Simulation summary

PbV2O6 in Pmma by M08-SO => theoretical E_g (direct) 4.121 eV; vs experiment: PbV2O6 (Pnma): band gap 2.6 eV
Cd3ZnS3Te in P3m1, uniaxial strain ε = +2% along [11-20] by CAM-B3LYP => theoretical E_g (direct) 3.096 eV
Y2SiCrO8 in I-4, fixed Y2SiMoO8 cell by mBJ => theoretical E_g (direct) 1.391 eV
NbI5 in P-1, at 6 GPa by HSE06+D3(BJ) => theoretical E_g (direct) 0.738 eV
GaAlN2 in Cm, -2.4% biaxial strain in the (001) plane, other dimensions held by WC => theoretical E_g (direct) 3.293 eV
Mg4ZnCdO6 in C2 by DFT-LDA => theoretical E_g (direct) 2.257 eV
lithium orthoarsenate in P-43n by HSE06 hybrid DFT => theoretical E_g (direct) 5.967 eV
Ba2BO3Br in P321 by HSE06 hybrid DFT => theoretical E_g (direct) 4.173 eV
Ag2TeCl6 in R-3, +0.5% biaxial strain in the (11-20) plane by HSE06+D3(BJ) => theoretical E_g (direct) 3.592 eV
O1-nickel(IV) oxide in P-3m1 by HISS => theoretical E_g (direct) 3.271 eV
ordered Al1.5Ga0.5Se3 in Cm, +1.5% equibiaxial strain in (001) by HSEsol => theoretical E_g (direct) 2.995 eV
GeZrO3 in P4mm by sX-LDA => theoretical E_g (direct) 3.348 eV, median photon energy hν for optical transitions 7.637 eV
WS2 in P-6m2, at 4.5 GPa by HSE06+D3 => theoretical E_g (direct) 2.550 eV, m_h* (harmonic average over directions) 0.724 m_0; vs experiment: WS2 (P63/mmc) at ambient pressure: smallest direct gap 2.0 eV (300 K, A exciton transition energy, exciton binding not added); WS2 (single-layer 2H, P63/mmc): hole mass 0.45 m_e (monolayer, doped, 85 K, ARPES)
LaAlP2O6 in R-3m, fixed LaAlB2O6 cell by HSE06 hybrid DFT => theoretical E_g (direct) 4.883 eV
Al3B5N8 in P-6m2 by HSE06 hybrid DFT => theoretical E_g (direct) 4.056 eV
GaIn3AlN5 in Imm2 by mBJ => theoretical E_g (direct) 1.339 eV